Calculated properties

Crystal & Symmetry & Functional & Mean atomic volume [Å³/atom] & lab value \\
\hline
MgTi$_3$Co$_4$ & Im$\bar{3}$m, cubic & DFT (r2SCAN) & 13.2 & - \\
Ca$_3$Ir$_4$Ge$_4$ & I$\bar{4}$3m, cubic & DFT (r2SCAN) & 19.8 & - \\
Ag$_3$Al$_5$ & Cm, monoclinic & DFT (r2SCAN) & 16.3 & - \\
Ag2S3 & Fdd2 & hybrid DFT (HSE06) & 25.6 & - \\
BaFeF$_4$ & Cmc2$_1$, orthorhombic & r2SCAN+rVV10 & 14.8 & volume = 15.33 Å³/atom (diffraction) \\
ullmannite-type NiSbSe & - & DFT (r2SCAN) & 18.9 & volume = 18.79 Å³/atom (diffraction) \\
Nb$_2$Fe$_3$Ga & P6$_3$/mmc, hexagonal & DFT (r2SCAN) & 13.9 & - \\
Bi$_6$WO$_{12}$ & R$\bar{3}$, rhombohedral & r2SCAN+rVV10 & 15.2 & - \\
Ba$_4$ZrN$_4$ & P$\bar{1}$, triclinic & hybrid DFT (HSE06) & 22.5 & - \\
MgMn$_5$O$_8$ & I$\bar{4}$m2, tetragonal & r2SCAN+rVV10 & 10.9 & - \\
irarsite (IrAsS) & P2$_1$3, cubic & DFT (r2SCAN) & 16.4 & - \\
Ag2GeS3 & Cmc21 & DFT (r2SCAN) & 22.4 & volume = 22.06 Å³/atom (diffraction) \\
MgBeS2 & Pna21 & hybrid DFT (HSE06) & 18.1 & - \\
MgB$_{12}$ & Fm$\bar{3}$m, cubic & DFT (r2SCAN) & 7.9 & - \\
CsBa$_2$Ta$_3$O$_{10}$ & P4/mmm, tetragonal & r2SCANh & 15.5 & - \\
CeFe2Ga8 & Pbam & DFT (r2SCAN) & 16.4 & - \\